Cd₄SSe₂Te (P4/mmm), P = 3 GPa | r2SCAN meta-GGA | atomic volume 22.8 A^3/atom
Mn2Au3Al (P4mm) | PET-OMat-S (machine-learned potential) | atomic volume 16.5 A^3/atom
Pt₅Ga₃ (Pbam) | r2SCAN+SOC | atomic volume 14.8 A^3/atom; vs expt.: Pt5Ga3 (Cmmm): volume 14.74 Å³/atom (diffraction)
Li₂ZnSn (F-43m) | DFT (PBEsol) | atomic volume 16.6 A^3/atom; vs expt.: Li2ZnSn (Fm-3m): volume 18.38 Å³/atom (diffraction)
SrRhO₆Cl (P312) | r2SCAN meta-GGA (remark: doubtful: two programs disagree under PBEsol) | atomic volume 12.7 A^3/atom
CuCo2Al3 (I4/mmm) | HSE06 hybrid DFT | atomic volume 11.7 A^3/atom
In3GaN3Sb (P3m1), +1% uniaxial strain along [0001] | rev-vdW-DF2 | atomic volume 18.7 A^3/atom
CdIn4P4S (R3m), -1% biaxial strain in the (0001) plane | PET-OMat-S (machine-learned potential) | atomic volume 26.1 A^3/atom
cadmoselite (CdSe) | DFT-LDA | atomic volume 27.0 A^3/atom; vs expt.: volume 28.05 Å³/atom (diffraction)
ScPt6Zn (P4/mmm) | SCAN+rVV10 | atomic volume 14.7 A^3/atom
L12 TiPt3 (Pm-3m), -1% uniaxial strain along [001] | HSE06 hybrid DFT | atomic volume 14.9 A^3/atom; vs expt.: unstrained TiPt3 (Pm-3m): volume 14.80 Å³/atom (diffraction)
Li2TiF6 (P42/mnm) | PET-OMat-S (machine-learned potential) | atomic volume 11.1 A^3/atom; vs expt.: volume 10.64 Å³/atom (diffraction)
Sr₃As₂ (Fdd2) | PET-OMat-S (machine-learned potential) | atomic volume 37.5 A^3/atom
Pt₃Au₂Ga₂ (R-3m) | HISS | atomic volume 16.4 A^3/atom
CuAgHgSiS4 (I-4) | PET-OMat-S+D3(BJ) (machine-learned potential) | atomic volume 20.3 A^3/atom
TiIr (P4/mmm), -1.6% axial strain in the [001] direction | r2SCAN meta-GGA | atomic volume 14.8 A^3/atom; vs expt.: unstrained TiIr (P4/mmm): volume 14.74 Å³/atom (diffraction)